Calculated properties

Task: estimate the hybrid DFT (HSE06) result for BaZrSn2O7 [#5].
Answer: mean Sn-site bond distance (CN = 4) 1.950 angstrom

Q: What does rev-vdW-DF2 give for W2MoS4Se2 [P-6m2]?
A: The calculated band gap E_g is 1.01 eV.

Task: estimate the HISS result for CaTi2In4 [#139].
Answer: elastic modulus C33 151.7 GPa, elastic modulus C44 30.91 GPa, Voigt-Reuss-Hill Poisson ratio ν_VRH 0.275, polycrystalline longitudinal sound velocity 4.512 km s⁻¹, S-wave velocity of the polycrystalline material 2.514 km s⁻¹ and elastic-constant Debye temperature T_D 297.4 K

Task: estimate the PBEsol+DMFT result for NbS2 (niobium(IV) sulfide) [#194] (started as P63/mmc).
Answer: maximum dynamically screened moment of a d shell in the paramagnetic state 0.256 Bohr magnetons, largest instantaneous d-electron local moment 1.695 Bohr magnetons and effective mass enhancement 1.144

Q: What does HSEsol+SOC give for NiCuGaAl [F-43m]?
A: The average DOS within approximately ±0.2 eV of the Fermi level is 0.171 states/eV per atom and the average Fermi velocity is 13.91 10⁵ m/s.

Task: estimate the r²SCAN+D3(BJ) result for C10H15N3O8 [#1].
Answer: V/N 8.4 Å³/atom
Experiment gives C10H15N3O8 (P1) a volume of 8.78 Å³/atom (291 K, diffraction).

Task: estimate the DFT (r2SCAN) result for Au4B [#166].
Answer: V/N 16.3 Å³/atom

Q: What does DFT-PBEsol give for Y4SeTe5 [C2/m] (on the lattice of Y4STe5)?
A: The bulk modulus is 39 GPa.

Task: estimate the DFT (LDA) result for ZrScP4 [#191].
Answer: V/N 15.7 Å³/atom

Task: estimate the r²SCAN+D3(BJ) result for In4S2Se3Te [#6] (at 4.5 GPa).
Answer: V/N 23.8 Å³/atom

Task: estimate the PET-MAD-S 1.6+D3(BJ) (machine-learned potential) result for C9H5N [#2] (at 4 GPa).
Answer: V/N 8.9 Å³/atom
As measured, C9H5N (P-1) at ambient pressure has a volume of 11.28 Å³/atom (120 K, diffraction).

Task: estimate the r²SCAN+rVV10 result for rhombohedral BiFeO3 [R3c] (+1.8% shear strain between [1-100] and [11-20]).
Answer: magnetic moment 0.00 μB/atom
Measurements on BiFeO3 (perovskite) find a saturation moment per atom of 0.01 μB (in a saturating field, 5 K, weak ferromagnetism of canted antiferromagnet, epitaxial film, SQUID magnetometry).